Calculated properties

Task: estimate the r²SCAN result for a neutral Ti vacancy in BaCaTi2O6 (Amm2) (30-atom cell).
Answer: average outward movement of the atoms coordinating the defect site -0.131 Å and greatest distance moved by any host atom 1.427 Å

Q: What does MACE-MPA-0+D3(BJ) (machine-learned potential) give for a neutral O vacancy (next to 1 Si) in Ba6SiGeO10 (I-42m) (36-atom cell, from the pure elements)?
A: The energy of formation is 6.15 eV.

Q: What does LDA give for Rh₂CoNiTi₃Al (Amm2) (remark: doubtful)?
A: The largest local spin magnetic moment μ_spin is 0.255 μB.

Task: estimate the PET-OMat-S (machine-learned potential) result for trigonal tellurium (P3₂21) (remark: doubtful: it relaxed to a cell whose proportions differ from the given one's by over 8%).
Answer: volume 35.2 Å³/atom
Experimentally, Te (P3221) has a volume of 33.99 Å³/atom (diffraction).

Task: estimate the PBE result for the (100) facet of Au₃In (Pmmn) (4.7 Å thick).
Answer: electronic DOS in a window of about ±0.2 eV centered on the Fermi energy 0.381 states/eV per atom

Q: What does LDA give for lead on the aluminum site (Pb_Al) (next to 1 Ga and 3 Se) in a sheet of ordered Al₀.₅In₀.₂₅Ga₀.₂₅Te₀.₂₅Se₀.₇₅ (1/8 substitution)?
A: The lattice parameter a is 3.879 Å, the b lattice parameter is 6.691 Å, the thickness between the outermost atoms is 5.298 Å, the doped-site bond distance d_avg, averaged over the 4 nearest neighbours is 2.782 Å and the areal strain based on area per atom is 1.804 %.

Task: estimate the LDA result for fluorine on the oxygen site (F_O) in rutile iridium(IV) oxide (1/16 substitution) (remark: doubtful: it includes the strain energy of another functional's geometry).
Answer: substitution energy E_sub 0.76 eV

Q: What does PBE+D3(BJ) give for InAlS₃ (Cm)?
A: The mean layer spacing is 8.918 Å.

Task: estimate the r²SCAN result for the (010) facet of Ta₂WMo₂ (Fmmm) (4.6 Å thick).
Answer: electronic DOS in a window of about ±0.2 eV centered on the Fermi energy 1.112 states/eV per atom

Task: estimate the rSCAN result for the (11-20) surface of GeSi2 (P3m1) (7.8 Å film, hydrogen-capped).
Answer: electron affinity (EA) 3.39 eV

Task: estimate the r2SCAN+D3(BJ) result for an isolated sheet of CaH₂O₂ (P-3m1) (1 layer thick).
Answer: calculated smallest direct gap 4.455 eV

Task: estimate the r²SCAN result for a slab cut parallel to the (0001) plane of elemental lithium (thickness ≈ 10 Å).
Answer: electronic DOS in a window of about ±0.2 eV centered on the Fermi energy 0.476 states/eV per atom

Q: What does HSE06@PBE give for neutral antisite selenium on the sulfur sublattice (Se_S) (site 1 of 3) in ordered MoSe₁.₂₅S₀.₇₅ (P1) (periodic cell with 24 atoms)?
A: The calculated largest E_g near the Fermi energy is 1.315 eV and the calculated energy separation between the highest filled and lowest empty states is 1.315 eV.

Q: What does HSE06 give for a slab cut parallel to the (11-20) plane of magnesium telluride (thickness ~9 Å, S replacing the outermost Te atoms)?
A: The calculated smallest direct gap is 3.584 eV.

Task: estimate the r²SCAN result for iron on the silicon site (Fe_Si) (site 4 of 4) in TiSiC₂ (P3m1) (1/12 substitution).
Answer: net spin magnetisation per cell 3.998 μB and largest local spin magnetic moment μ_spin 3.070 μB

Task: estimate the r²SCAN result for CdZn5S3O3 (P3m1).
Answer: formation enthalpy -1.13 eV per atom

Q: What does PBE give for the (100) facet of ordered Mg₀.₂Zn₀.₈O (I-4) (7.2 Å thick)?
A: The electron affinity (EA) is 4.38 eV.
Experiment gives Mg0.2Zn0.8O (P63mc) an electron affinity of 3.7 eV (film, UPS and UV-vis Tauc gap).

Q: What does PBE+D3 give for Sb substituting for Cd in MgCdCl4 (C2/m) (1 in 6) (remark: doubtful: it includes the strain energy of another functional's geometry)?
A: The substitution energy E_sub is 2.61 eV.

Task: estimate the PBE+D3 result for Ag₃AuAs₄O₁₂ (C2) (remark: doubtful: it includes the strain energy of another functional's geometry).
Answer: formation enthalpy -0.78 eV per atom

Q: What does PET-OMAD-S (machine-learned potential) give for LiCuCl₂ (P3m1) (remark: without LO-TO splitting)?
A: The highest Γ-point phonon frequency is 355 cm-1.

Q: What does PBE+D3(BJ) give for a sheet of InSb3Te6 (Pm) (2 layers)?
A: The energy of cleavage is 0.47 J/m².

Q: What does vdW-DF-cx give for the (001) facet of HfZr₂CN₂ (Immm) (4.9 Å thick)?
A: The calculated energy gap is 0.00 eV.

Q: What does PBE0 give for MgZn2S3 (P3m1)?
A: The calculated largest E_g near the Fermi energy is 4.321 eV and the calculated energy separation between the highest filled and lowest empty states is 4.321 eV.

Task: estimate the SCAN result for lead on the scandium site (Pb_Sc) (next to 4 S and 2 Se) in a sheet of ordered Sc₂S₁.₅Se₁.₅ (1/8 substitution) (remark: doubtful: it includes the strain energy of another functional's geometry).
Answer: substitution energy E_sub 4.75 eV